First-principles data

Within PBE+D3(BJ), tetragonal SnZnO₂ in P4mm, No. 99 (at 2 GPa) is found to have a calculated bandgap of 1.06 eV.

rhombohedral KLaSTe in R3m, No. 160 was studied in LAK, where its mean atomic volume equals 34.6 A^3/atom.

cubic InIr in Pm3̄m, No. 221 was studied in PBE (remark: doubtful: the cell is unstable against strain in DFT), where its elastic stiffness coefficient c11 equals 146.5 GPa, its elastic stiffness coefficient c12 equals 189.1 GPa and its elastic stiffness coefficient c44 equals 80.79 GPa.

Within MACE-MPA-0 (machine-learned potential), CdO in F-43m (-1% biaxial strain in the (110) plane) is found to have a mean atomic volume of 16.9 A^3/atom. In experiments on unstrained CdO (Fm-3m), the volume is 12.95 Å³/atom (diffraction).

A sheet of HfSnSSe₃ was studied in PBE (remark: doubtful), where its work function Φ equals 5.85 eV.

Within PBEsol, rhombohedral BaZnF₂Cl₂ in R3̄m, No. 166 is found to have a lowest q = 0 optical phonon frequency ν_opt (minus sign if imaginary) of -167.7 cm^-1.

Within HSE06, tetragonal Sc₂O₂Se in I4/mmm, No. 139 is found to have a calculated bandgap of 2.05 eV.

trigonal CdZnSe₂ in P3m1, No. 156 was studied in PET-OMAD-S (machine-learned potential), where its bulk modulus K equals 55 GPa.

Within rev-vdW-DF2, tetragonal GeSnO₂ in P4/nmm, No. 129 is found to have a formation energy per atom of -1.32 eV atom⁻¹.

Within PBEsol, rutile-type CaBr2 in P42/mnm is found to have a mean atomic volume of 32.8 A^3/atom. When CaBr2 (Pnnm) is measured, the volume is 32.74 Å³/atom (diffraction).

orthorhombic InGa₃P₄ in Amm2, No. 38 (on the lattice of InGa3As4) was studied in PBE (remark: without LO-TO splitting), where its ω_max(Γ) equals 302 cm^-1.

Within LAK, orthorhombic ZrTiMo₂Si₄ in Pmm2, No. 25 (+2% uniaxial strain along [001], other dimensions held) is found to have a density of states within about 0.2 eV of the Fermi energy of 0.527 states/eV per atom.

trigonal Ga₄SeS₃ in P3m1, No. 156 (+2.4% uniaxial strain along [1-100], other dimensions held) was studied in PBE+D3(BJ), where its calculated bandgap equals 1.09 eV.

24R-SiC in R3m (-1.5% biaxial strain in the (0001) plane) was studied in PBEsol, where its electron band mass equals 0.48 mₑ. As measured, unstrained SiC (phase not stated) has an electron mass of 0.6 m_e (mean value).

WMoO6 in Amm2 (+1% biaxial strain in the (001) plane) was studied in r2SCAN, where its mean atomic volume equals 14.2 A^3/atom.

Within PBEsol, tetragonal BiSi₂NbO₈ in I4̄m2, No. 119 (+1.5% uniaxial strain along [001]) is found to have a calculated smallest valence-to-conduction band gap at the same k-point of 0.894 eV.

monoclinic GeHf₂O₆ in C2, No. 5 was studied in PBE (remark: doubtful), where its direction-averaged hole mass m_h (harmonic mean) equals 3.270 mₑ.

Within r2SCAN, CoCu3 in Fm-3m is found to have a formation energy per atom of 0.15 eV atom⁻¹.

Within optB88-vdW, tetragonal CuSe (copper(II) selenide) in P4/nmm, No. 129 is found to have a density of states within about 0.2 eV of the Fermi energy of 0.686 states/eV per atom and a mean Fermi velocity ⟨v_F⟩ of 4.457 10⁵ m/s.

Within PBEsol, gamma-titanium aluminide in P4/mmm, No. 123 (-2.4% biaxial strain in the (100) plane) is found to have a unit-cell parameter c of 3.944 angstrom, a density of 4.050 g/cm3, a nearest-neighbor distance averaged over all atoms of 2.726 angstrom, a minimum first-shell coordination distance d_min of Ti of 2.726 angstrom, a longest Ti–neighbour distance in the first coordination sphere of 2.854 angstrom and an out-of-plane strain ε_⊥ for the (100) orientation of 2.175 %. Experiment gives TiAl (tetragonal P4/mmm) a = 2.826, c = 4.074 Å (phase in multiphase Dy-doped Ti-Al alloy, XRD Rietveld refinement). Experiment gives unstrained TiAl (γ, P4/mmm) a density of 3.7 g/cm³.

Within rigid-ion Morse (force field), monoclinic ZrGe₂SiO₈ in C2, No. 5 (-1.5% biaxial strain in the (001) plane) is found to have a mean atomic volume of 18.5 A^3/atom.

monoclinic TaNbMo₂ in P2/m, No. 10 was studied in PBEsol, where its lowest q = 0 optical phonon frequency ν_opt (minus sign if imaginary) equals 148.7 cm^-1.

Mo (molybdenum) was studied in LDA, where its bulk modulus K equals 302 GPa. Experiment gives it a bulk modulus of 272.5 GPa (300 K).

Within PBE+D3(BJ), TaMoS4 in R3m is found to have a formation energy per atom of -1.08 eV atom⁻¹.